Simulation summary

Ba3Sr3Cr5O15 (space group P1)
functional: PBE+U
energy of formation: -2.67 eV/atom

TiMoP2 (space group P6_3/mmc, no. 194)
functional: PET-OMat-S (machine-learned potential)
energy of formation: -0.91 eV/atom

LaAlTa2O8 (space group P2, no. 3)
functional: PBEsol
mean distance from the La site to its 6 nearest neighbours: 2.353 Å

Rb2SCl4Br2 (space group I4/mmm, no. 139)
functional: r2SCAN
mean electron mass: 0.50 m_e

Ru3PtNi2 (space group P3m1, no. 156)
functional: MS-PBEl
net moment: 0.26 μB/atom

CaSnC2O6 (space group R-3, no. 148), +3% biaxial strain in the (0001) plane
functional: SCAN
remark: doubtful
mean electron mass: 1.60 m_e

C10H4Cl5NO2S (space group P-1, no. 2), -3% uniaxial strain along [001]
functional: rev-vdW-DF2
energy relative to the unstrained cell: 0.437 meV/atom
uniaxial stress, positive in tension: -0.322 GPa

Cd4ZnS5 (space group R3m, no. 160), +1.6% biaxial strain in the (0001) plane
functional: r2SCAN
mean electron mass: 0.16 m_e

SnCdTeSe (space group P4/mmm)
functional: PBEsol
volume: 26.7 Å³/atom

Au2Ga2S3Se (space group R3m)
functional: rev-vdW-DF2
volume: 24.1 Å³/atom

ScCo2Sn (space group Fm-3m)
functional: PBEsol
density of states within about 0.4 eV of the Fermi level: 0.543 states/eV per atom
spin polarisation near the Fermi level: 30.93 %
largest spin moment on one atom: 0.631 μB
magnetocrystalline anisotropy (positive for an easy axis): 0.000 meV/atom
magnetocrystalline anisotropy per volume (positive for an easy axis): 0.000 MJ/m³
orbital moment of the most magnetic element: 0.027 μB
experimental value: ordered moment 0.55 μB (for Co, magnetization at 5 K)

Pb3ZnS4 (space group R-3m, no. 166)
functional: PET-MAD-S 1.6 (machine-learned potential)
energy of formation: -0.65 eV/atom

Co3RuNi4Si4 (space group P-1, no. 2)
functional: r2SCAN
remark: doubtful: the cells may be in different spin or electronic states, so their differences needn't come from the stated change
density of states within about 0.4 eV of the Fermi level: 0.764 states/eV per atom

Mo2ZnC (space group R-3m)
functional: PBEsol
volume: 13.0 Å³/atom

Pd3AgCu4In4 (space group P3m1, no. 156)
functional: PET-OMat-S (machine-learned potential)
elastic constant C11: 140.8 GPa
elastic constant C12: 112.2 GPa
elastic constant C13: 70.77 GPa
elastic constant C33: 155.8 GPa
elastic constant C44: -38.73 GPa

Fe2PtNi3 (space group P4/mmm), -0.8% biaxial strain in the (001) plane
functional: PBEsol
net moment: 1.21 μB/atom

ScO2 (space group P42/mnm)
functional: RPA@r2SCAN
energy of formation: -2.73 eV/atom

CaMnWO6 (space group P312, no. 149)
functional: DSH
net moment: 0.33 μB/atom

V2PdAuS4 (space group P312), +1% uniaxial strain along [0001]
functional: PBEsol
density of states within about 0.4 eV of the Fermi level: 0.438 states/eV per atom
energy relative to the unstrained cell: 1.763 meV/atom
uniaxial stress, positive in tension: 3.729 GPa

Li4Sn2S5O (space group Cm, no. 8)
functional: r2SCAN
mean electron mass: 0.35 m_e

CoRuNi16 (space group C2/m, no. 12)
functional: HSE12s
calculated band gap: 0.00 eV

MgZr8 (space group P6/mmm, no. 191)
functional: r2SCAN
density: 6.123 g/cm³
mean distance to the nearest neighbour: 2.960 Å
lattice constant a: 8.682 Å
lattice constant c: 3.133 Å
mean distance from the Mg site to its 14 nearest neighbours: 3.276 Å

WTa2S2Se4 (space group P3m1)
functional: HSEsol
calculated band gap: 0.00 eV

MoCo3Si4 (space group R3, no. 146), +1% biaxial strain in the (0001) plane, other dimensions held
functional: r2SCAN
density of states within about 0.2 eV of the Fermi level: 0.705 states/eV per atom
energy relative to the unstrained cell: 3.355 meV/atom
mean in-plane stress, positive in tension: 4.357 GPa